Computed values

BeAl2SnN4 (space group Pmc21, orthorhombic) was studied in HSEsol, where its theoretical smallest valence-to-conduction band separation at the same k-point equals 3.89 eV, its density equals 4.71 g/cm^3 and its decomposition energy (negative if stable) equals 55 meV/atom.
SrBr2 (space group Pa-3, cubic) was studied in HSE, where its theoretical smallest valence-to-conduction band separation at the same k-point equals 5.56 eV.
Within HSE, Rb2MgSe2 (space group Ibam, orthorhombic) is found to have a theoretical smallest valence-to-conduction band separation at the same k-point of 3.51 eV and a theoretical E_g (with SOC) of 3.22 eV.
Within HSE, LaAcGaN3 (space group C2/c, monoclinic) is found to have a theoretical smallest valence-to-conduction band separation at the same k-point of 2.72 eV and a theoretical E_g (with SOC) of 2.62 eV.
Within r2SCANh, Sr3Ge2Sb4 (space group Pc, monoclinic) is found to have a theoretical smallest valence-to-conduction band separation at the same k-point of 1.27 eV, a density of 4.97 g/cm^3 and a decomposition energy (negative if stable) of 26 meV/atom.
RhBO3 (space group R-3c, rhombohedral) was studied in HSE, where its theoretical smallest valence-to-conduction band separation at the same k-point equals 3.23 eV.
Within HSE, orthorhombic perovskite CdTiO3 (space group Pnma, orthorhombic) is found to have a theoretical smallest valence-to-conduction band separation at the same k-point of 3.73 eV. When it is measured, the band gap is 2.8 eV (powder, diffuse reflectance).
Within r2SCAN+rVV10, CsCuHg2Si2Te6 (space group P-1, triclinic) is found to have a theoretical smallest valence-to-conduction band separation at the same k-point of 1.27 eV.